First-principles data

Q: What does PET-OMAD-S (machine-learned potential) give for ScHfRu<sub>2</sub> [P4/mmm]?
A: The bulk modulus B<sub>0</sub> is 164 GPa.

Task: estimate the WC result for the (110) surface of TiRuTe [F-43m] (6.4 Å film) (remark: doubtful: it includes the strain energy of another functional's geometry).
Answer: E<sub>surf</sub> 1.5 J/m2

Q: What does DFT (PBE) give for AlVO<sub>4</sub> (100) [I-4m2] (3.7 Å thick layer)?
A: The calculated VBM–CBM gap is 2.8 eV.

Task: estimate the MACE-MPA-0 (machine-learned potential) result for BaCdAs2O7 [P-1].
Answer: E<sub>form</sub> -1.8 eV/atom

Q: What does rev-vdW-DF2 give for a two-dimensional (2D) nanosheet of PbSnBr<sub>4</sub> [C2/m] (2-layer)?
A: The average nearest-neighbour interatomic distance is 3.021 Å, the thickness between the outermost atoms is 9.818 Å and the mean interlayer spacing ⟨d⟩ is 6.403 Å.

Q: What does DFT (PBE) give for TiMoN<sub>2</sub> [P-3m1]?
A: The average Fermi velocity is 3.576 10⁵ m/s.

Task: estimate the PET-OMat-S (machine-learned potential) result for TiCo<sub>5</sub> [R32].
Answer: atomic volume 11 Å3/atom

Q: What does AM05 give for tetragonal WSi<sub>2</sub> [I4/mmm] (biaxially strained by -0.5% in the (001) plane)?
A: The DOS near E<sub>F</sub> (about ±0.4 eV) is 0.129 states/eV per atom.

When CsHSO4 (P21/c) is measured, a = 7.781, b = 8.147, c = 7.722 Å (single crystal, single-crystal X-ray diffraction, on the paper's own axes) and the density is 3.352 g/cm³ (289 K).
Task: estimate the DFT (PBEsol) result for monoclinic CsHSO₄.
Answer: unit-cell parameter a 8.174 Å, cell length b 5.785 Å, unit cell dimension c 11.02 Å, crystal density 3.375 g/cc, average nearest-neighbour interatomic distance 1.570 Å and ∠(a, c) of the conventional cell 119.7 degrees

Task: estimate the HSE06@PBE result for ordered AlAs<sub>0.5</sub>P<sub>0.5</sub> (11-20) [P3m1] (5.9 Å thick layer).
Answer: ionization energy 6.0 eV

Q: What does DFT (PBEsol) give for RuCoPtNi (110) [P4mm] (3.7 Å thick layer)?
A: The work function Φ is 5.2 eV.

Q: What does r2SCAN+D3(BJ) give for Sn<sub>3</sub>SiGe<sub>2</sub>O<sub>12</sub> [P2] (remark: doubtful: it includes the strain energy of another functional's geometry)?
A: The E<sub>form</sub> is -1.8 eV/atom.

Task: estimate the DFT (PBEsol) result for v<sub>Si</sub><sup>0</sup> (next to 4 Ni, 2 Pt and 2 Si) in PtNiSi<sub>2</sub> [Pmc2<sub>1</sub>] (relative to the pure elements, supercell of 32 atoms).
Answer: formation enthalpy 1.7 eV

Q: What does r2SCAN+rVV10 give for Mo<sub>3</sub>Al (010) [Immm] (6.6 Å thick layer) (remark: doubtful: it includes the strain energy of another functional's geometry)?
A: The E<sub>surf</sub> is 2.9 J/m2.

Q: What does DFT (PBEsol) give for ScBi<sub>2</sub>AlO<sub>6</sub> [R3]?
A: The unit-cell parameter a is 5.539 Å and the unit cell dimension c is 13.81 Å.

Task: estimate the PBE+D3(BJ) result for a two-dimensional (2D) nanosheet of ordered GaTe<sub>0.5</sub>Se<sub>0.5</sub> [P-3m1] (2-layer).
Answer: EA 4.3 eV

Task: estimate the SevenNet-0 (machine-learned potential) result for TiNbN<sub>2</sub> (11-20) [P-6m2] (7.3 Å thick layer).
Answer: E<sub>surf</sub> 2.4 J/m2

Task: estimate the DFT (PBE) result for Si<sub>P</sub> in Cs<sub>2</sub>TiPS [P2/m] (substituted fraction x = 1/5).
Answer: unit-cell parameter a 3.566 Å, cell length b 11.83 Å, unit cell dimension c 3.746 Å, average of the 4 shortest interatomic distances from the doping site 2.657 Å and ΔV/V (per-atom volumes) 0.558 %

Task: estimate the HSE06 hybrid DFT result for Se<sub>S</sub> in a sheet of MoSTe (substituted fraction x = 1/12).
Answer: calculated widest gap in the density of states around E<sub>F</sub> 1.580 eV and calculated energy gap between occupied and unoccupied states 1.580 eV

Q: What does DFT (PBE) give for Ge substituting for Si (next to 1 Mo, 5 Si and 4 W) in W2MoSi6 [Immm] (1 in 18)?
A: The DOS near E<sub>F</sub> (about ±0.4 eV) is 0.142 states/eV per atom.

Task: estimate the r2SCAN meta-GGA result for a neutral Nb vacancy (site 2 of 4) in Ta3Nb4VN8 [Cm] (32-atom cell).
Answer: DOS near E<sub>F</sub> (about ±0.4 eV) 0.207 states/eV per atom

Q: What does DFT (PBEsol) give for Sr<sub>5</sub>CdO<sub>6</sub> [Pmmm] (remark: doubtful)?
A: The hole effective mass (harmonic mean over directions) is 1.232 m_0.

Q: What does DFT (PBEsol) give for ordered Ga<sub>0.5</sub>Al<sub>0.5</sub>N (010) [Pmc2<sub>1</sub>] (10.9 Å thick layer)?
A: The E<sub>surf</sub> is 1.8 J/m2.

Task: estimate the DFT (PBE) result for ordered Mg<sub>0.75</sub>Zn<sub>0.25</sub>O [Pm-3m].
Answer: atomic volume 10 Å3/atom